With PBE, we obtain for an atomically thin sheet of ordered In$_{2}$S$_{0.5}$Se$_{2.5}$ a theoretical minimum direct energy gap of 0.516 eV.

With PBEsol, we obtain for monoclinic Nb$_{2}$O$_{4}$Se (space group C2/m) (under 6 GPa pressure) a near-Fermi-level density of states (DOS, window half-width ≈ 0.2 eV) of 0.342 states/eV per atom.

Calculations on sulvanite-type Cu$_{3}$NbS$_{4}$ with PBEsol yield a volume of 20 Å³ per atom. In the lab, it shows a volume of 20.80 Å³/atom (294 K, diffraction).

Calculations on B2 RuTi with r2SCAN yield a formation energy per atom of -0.8 eV/atom. Measurements on it find a formation enthalpy of -154 kJ/mol, or -0.7981 eV/atom (calorimetry).

With PBE, we obtain for Ir2PtNiGe4 (space group Pm) a theoretical band-gap energy of 0.0 eV.

Calculations on tetragonal La$_{2}$NiZnSb$_{4}$ (space group P$\bar{4}$m2) (under 2 GPa pressure) with PBEsol yield a volume strain ε$_{V}$ of -2.581 %.

Calculations on SnGeBi4Te8 (space group C2/m) with PBE yield a near-Fermi-level density of states (DOS, window half-width ≈ 0.4 eV) of 0.448 states/eV per atom.

Calculations on orthorhombic Cs$_{2}$Pb$_{2}$Br$_{3}$I$_{3}$ (space group Cmmm) ((010) biaxial strain, ε = +1.5%) with SevenNet-0 (machine-learned potential) yield a volume of 49 Å³ per atom.

Calculations on rhombohedral MnOsPtGa (space group R3m) (ε_[0001] = +1.5%, uniaxial) with PBE yield an average strain perpendicular to the loading direction of -0.389 %.

With r2SCAN, we obtain for cubic NiO (remark: not the ground state) a Hill shear modulus of 99.15 GPa, a VRH Young's modulus of 257.9 GPa, a c$_{12}$ of 130.8 GPa, a c$_{44}$ of 83.84 GPa, a max. atomic spin moment m$_{s}$ of 1.694 Bohr magnetons and a transverse wave speed c$_{T}$ in a polycrystalline solid of 3.833 km s⁻¹. Measurements on it find a shear modulus of 90.8 GPa (at 298 K, from the elastic constants), a Young's modulus of 231.9 GPa (single crystal, 298 K), a C12 of 125 GPa, a C44 of 105 GPa, an ordered moment of 1.8 μB (rock salt, for Ni, approximate) and a transverse speed of sound of 3.65 km/s (298 K).

With GW (G0W0@PBE), we obtain for Al4Te2SeS (space group P3m1) a theoretical band-gap energy of 1.6 eV.

Calculations on monoclinic HfO$_{2}$ (space group P2$_{1}$/c) with LDA yield a theoretical minimum direct energy gap of 3.937 eV. When it is measured, the smallest direct gap is 5.61 eV (monoclinic, powder, 300 K, diffuse reflectance).

Calculations on rhombohedral Mg$_{2}$PCl (space group R3m) with PBE yield a lattice constant a of 4.251 Å, a unit-cell parameter c of 19.95 Å, a mass density of 1.836 g/cm³, a mean distance to the closest neighbouring atom of 2.475 Å, a shortest P–X distance (X in the first shell) of 2.385 Å and a d$_{max}$ from P to its first coordination shell of 2.470 Å.

With PBEsol, we obtain for B2 PdAl ((110) biaxial strain, ε = +0.5%) a volume of 14 Å³ per atom.

With MACE-MPA-0 (machine-learned potential), we obtain for tetragonal LaBiAl$_{2}$O$_{6}$ (space group I$\bar{4}$2m) ((001) biaxial strain, ε = +3.6%) an E$_{strained}$ − E$_{unstrained}$ of 22.38 meV/atom and a mean in-plane stress σ$_{∥}$ (positive = tensile) of 8.368 GPa.

Calculations on rhombohedral PbPtF$_{6}$ (space group R$\bar{3}$m) with PBEsol yield a formation energy per atom of -1.8 eV/atom.

Calculations on monoclinic CdCuV$_{2}$O$_{7}$ (space group C2) with SevenNet-l3i5 (machine-learned potential) yield a wavenumber of the lowest-lying optical phonon at the Brillouin zone centre (negative if imaginary) of -39.36 cm-1.

Calculations on orthorhombic ordered Ga$_{0.2}$Al$_{0.8}$As (space group Imm2) with r2SCAN+D3(BJ) (remark: doubtful) yield an electron effective mass m* of 0.33 mₑ.

Calculations on monoclinic In$_{2}$Sb$_{2}$S$_{3}$Te$_{3}$ (space group Cm) with LAK (remark: doubtful: it includes the strain energy of another functional's geometry) yield a formation energy per atom of -0.3 eV/atom.

With TPSS, we obtain for tetragonal NaBiHf$_{2}$O$_{6}$ (space group P4/mmm) a theoretical band-gap energy of 2.1 eV.

With LDA, we obtain for monoclinic In$_{2}$AlGaMg$_{2}$O$_{8}$ (space group Pm) (ε_[001] = +2%, uniaxial) an electron effective mass m* of 0.25 mₑ.

Calculations on RuTe2 (space group Pa-3) with HSE06@PBE (remark: doubtful: the step to a band edge, which was taken from another method's bands, may not hold here) yield a theoretical band-gap energy of 0.8 eV. Experimentally, it has a band gap of 0.39 eV (single crystal, optical absorption).

Calculations on monoclinic GaSb$_{3}$Se$_{2}$Te$_{4}$ (space group Cm) with PET-MAD-S 1.6 (machine-learned potential) yield a volume of 31 Å³ per atom.

Calculations on an atomically thin sheet of WTe$_{2}$ with SCAN yield an E$_{vac}$ − E$_{CBM}$ of 3.6 eV.

Calculations on trigonal ZrSiC$_{2}$ (space group P3m1) (P3m1 ordering, 12% unlike pairs) with PBE yield a mass density of 4.432 g/cm³, a mean distance to the closest neighbouring atom of 2.005 Å, a lattice constant a of 3.333 Å and a unit-cell parameter c of 22.33 Å.

With SCAN, we obtain for monoclinic NaFeO$_{2}$ (space group C2/m) ((100) biaxial strain, ε = -1%) a total magnetic moment per atom of 0.0 μB per atom. Experiment gives unstrained NaFeO2 (R-3m) a saturation moment per atom of 1.25 μB (in a saturating field, pulsed-field magnetization to 25 T).

With AM05, we obtain for orthorhombic Mn$_{2}$CoNi (space group Pmmm) ((001) biaxial strain, ε = -2%) a near-Fermi-level density of states (DOS, window half-width ≈ 0.4 eV) of 1.277 states/eV per atom and a max. atomic spin moment m$_{s}$ of 2.020 Bohr magnetons.

With PET-OMAD-S (machine-learned potential), we obtain for LiMg2Pt (space group Fm-3m) a Hill shear modulus of 34.57 GPa, a VRH Young's modulus of 89.36 GPa, a c$_{11}$ of 95.46 GPa, a c$_{12}$ of 59.87 GPa, a c$_{44}$ of 53.82 GPa and a Poisson's ratio ν$_{H}$ in the Hill approximation of 0.292.

Calculations on tetragonal In$_{5}$Bi$_{3}$ (space group I4/mcm) (ε_[110] = +0.75%, uniaxial) with PBE yield a near-Fermi-level density of states (DOS, window half-width ≈ 0.4 eV) of 0.537 states/eV per atom, an E$_{strained}$ − E$_{unstrained}$ of 0.086 meV/atom and a σ$_{uniaxial}$ (tensile > 0) of 0.239 GPa.

With PBE, we obtain for hexagonal Y$_{2}$Mn$_{2}$N$_{3}$Cl$_{3}$ (space group P$\bar{6}$m2) a total magnetic moment per atom of 0.7 μB per atom.

Calculations on Cs2Ni2Ge2O7 (space group P-31m) with PBE+U yield a formation energy per atom of -1.7 eV/atom.

Calculations on an atomically thin sheet of SbNbC$_{2}$ with GLLB-SC yield a theoretical minimum direct energy gap of 2.310 eV.